HSE06@PBE predicts that AsGa3P2 [#156] has a calculated bandgap of 2.04 eV. PBE predicts that CoPt [#12] has a formation enthalpy of -0.06 eV atom⁻¹. Experiment gives CoPt (P4/mmm) a formation enthalpy of -25 kJ/mol (thermochemical compilation). LAK predicts that an isolated sheet of MoS4W (+1.5% uniaxial strain in its plane, at right angles to a shortest lattice vector) has an electron band mass of 0.39 m₀. PBEsol gives CoGeIr5Si2 [#6] a formation enthalpy of -0.29 eV atom⁻¹. PET-OMAD-S (machine-learned potential) predicts that AlGa2N4Y [#119] has a formation enthalpy of -0.72 eV atom⁻¹. GFN1-xTB (tight binding) gives AlGaP2 [#115] a V/N of 21.9 Å³ per atom. PBE gives LuO3Y [#156] (-1.5% biaxial strain in the (0001) plane) an electron band mass of 0.48 m₀. PBE predicts that AlGa3O6 [Cm] has a V/N of 10.7 Å³ per atom. PBEsol gives GaSb2Sc [#156] (on the lattice of AlGaSb2) (remark: without LO-TO splitting) a maximum zone-center phonon frequency (no LO-TO splitting) of 259 1/cm. PBE gives SbTe4 [P4/mcc] (-2.25% biaxial strain in the (001) plane) a lattice constant a of 6.328 Å, a lattice parameter c of 8.201 Å, a mass per unit volume of 6.394 g/cm3, a nearest-neighbor distance averaged over all atoms of 2.958 Å, a shortest Te–X distance (X in the first shell) of 2.891 Å and a maximum first-shell bond length around tellurium of 2.891 Å. HSE06@PBE gives Al3InN4 [#221] (at 3 GPa) a calculated bandgap of 3.41 eV. PBEsol gives O8Si3Ti [#143] (at 1.5 GPa) a calculated bandgap of 4.29 eV. PBEsol gives potassium tetrabromoplatinate(II) (K2PtBr4) [#123] (remark: without LO-TO splitting) a maximum zone-center phonon frequency (no LO-TO splitting) of 235 1/cm. Experiment gives it a highest zone-centre phonon of 232 cm⁻¹ (powder, far-infrared transmission). Stillinger-Weber (force field) predicts that Hg3S5SeZn3 [#156] (+1% biaxial strain in the (0001) plane) has an E(ε) − E(0) of 1.706 meV atom⁻¹ and an average in-plane stress (tensile positive) of 1.198 GPa. MACE-MPA-0 (machine-learned potential) predicts that fcc ruthenium has a compression modulus of 322 GPa. As measured, Ru (hcp, P63/mmc) has a bulk modulus of 320.8 GPa. MS2 predicts that LaAu2Si2 [I4/mmm] has a density of states N(E) averaged over approximately EF ± 0.2 eV of 0.262 states/eV per atom.